Relaxed structures from a DFT study of interstitial Ti in InP (F-43m)

They can include metastable forms and reference structures, such as a clean host or a free molecule. Learned potentials proposed many of the starting structures, and made any amorphous part.

A periodic cell (In27P27Ti, charge +2, atomic moments summing to 1.6 μB), relaxed in r2SCAN+rVV10 with forces of up to 0.13 eV/Å left:
55
Lattice="-8.8286 0 8.8286 0 8.8286 8.8286 -8.8286 8.8286 0" pbc="T T T"
In -8.833 8.809 0.033
In -0.021 2.939 2.95
In -2.965 5.858 2.935
In -5.928 8.808 2.937
In -5.827 2.902 2.966
In -11.766 8.811 2.966
P -4.432 4.395 4.438
P -7.373 7.319 4.425
P -10.308 10.284 4.417
In -5.901 5.871 5.9
In -8.853 8.814 5.873
In -2.965 8.803 5.899
In -11.775 11.741 5.886
In -5.912 11.768 5.888
In -8.833 14.683 5.895
In -8.842 2.904 5.971
P -10.382 7.321 7.346
P -7.364 4.392 7.365
Ti -13.28 7.34 7.374
P -4.433 7.333 7.367
P -13.261 10.205 7.369
P -7.364 10.261 7.361
P -10.327 13.223 7.372
In -8.856 5.856 8.838
In -2.968 5.872 8.834
In -5.901 8.803 8.837
In -14.744 11.741 8.85
In -8.862 11.726 8.769
In -2.958 11.77 8.841
In -11.638 8.947 8.975
In -6.092 14.519 9.018
P -13.292 7.312 10.223
P -10.318 4.395 10.307
P -7.364 7.321 10.3
P -16.212 10.286 10.318
P -4.421 10.258 10.303
P -13.261 13.223 10.3
P -10.32 16.148 10.309
P -10.239 10.331 10.402
P -7.468 13.086 10.406
In -8.852 8.713 11.782
In -11.869 11.732 11.776
In -14.734 14.686 11.792
In -8.855 14.723 11.787
P -7.467 10.337 13.165
P -10.244 13.097 13.178
P -16.205 13.221 13.249
P -10.332 7.316 13.267
P -13.274 10.255 13.263
P -13.24 16.146 13.33
In -6.054 8.952 14.577
In -11.616 14.548 14.557
P -10.327 10.256 16.209
P -13.269 13.325 16.198
P -16.125 16.138 16.226
